LDA gives α-Ti (P63/mmc) (+1.5% uniaxial strain along [1-100], other dimensions held) (remark: without LO-TO splitting) a highest Γ-point phonon frequency of 196 1/cm.
HSE06+D3(BJ) predicts that wurtzite GaP has a computed bandgap energy of 2.1 eV. Experiment gives GaP (P63mc) a band gap of 2.19 eV (nanostructure, film, 10 K, photoluminescence excitation).
PBEsol gives HgMgH3F (#38) a minimum optical phonon frequency ω_min at the Γ point (imaginary modes negative) of -902.9 1/cm.
B3LYP predicts that Sb2O3 (Pccn) has a computed minimum direct band gap of 3.423 eV. Experiment gives it an optical gap of 3.32 eV (taking the transition as direct, at an unstated temperature, by diffuse reflectance, on a powder).
PBE predicts that Al8Cu3Ir (#21) (+3% equibiaxial strain in (001)) (remark: doubtful) has a strain-induced change in total energy of 13.88 meV/atom.
PBE predicts that tetragonal perovskite TiPbO3 has a minimum optical phonon frequency ω_min at the Γ point (imaginary modes negative) of 94.94 1/cm, an average electronic part of the relative permittivity of 6.149, a static refractive index n(0) averaged over directions of 2.480 and an extraordinary minus ordinary refractive index of -0.067. In experiments on it, the electronic permittivity is 7 (300 K) and the refractive index is 2.668 (ceramic, at 633 nm).
r2SCAN predicts that NbTi2ZrSi8 (#6) (uniaxial strain ε = -2% along [100]) has a longest Nb bond length in the first coordination shell of 2.889 Å and a mean transverse strain ε_trans of 0.573 %.
Stillinger-Weber (force field) predicts that ZnCdS2 (#156) has an average volume per atom of 22 Å³ per atom.
PBEsol predicts that Mo2AsP (#187) (lattice fixed to that of Ta2AsP) has a mean density of states in a window of roughly ±0.2 eV centred on EF of 0.489 states/eV per atom, an average electron speed at the Fermi level of 5.231 10⁵ m/s, a direction-averaged Drude plasma frequency of 4.932 eV, a basal-plane Drude plasma energy ħω_p of 4.541 eV, an intraband plasma energy for polarisation parallel to the c axis of 5.632 eV and an orientationally averaged ρλ figure of merit of 11.77 10⁻¹⁶ Ω m².
rigid-ion Morse (force field) gives ZnMgO2 (#166) an energy per atom referenced to the Fmm2 structure of -116.6 meV/atom.
PBEsol gives ZnO (P42/mnm) (-0.75% uniaxial strain along [100]) a c lattice constant of 3.256 Å, a crystal density of 5.456 g cm⁻³, an average nearest-neighbor distance of 1.941 Å, a shortest Zn–neighbor distance in the first coordination shell of 1.941 Å, a longest Zn bond length in the first coordination shell of 2.013 Å and a mean transverse strain ε_trans of 0.282 %. Experiment gives unstrained ZnO (zincite, P63mc) a density of 5.6 g/cm³.
SevenNet-l3i5 (machine-learned potential) gives Zr2SrBaO6 (#225) a minimum optical phonon frequency ω_min at the Γ point (imaginary modes negative) of -136.3 1/cm.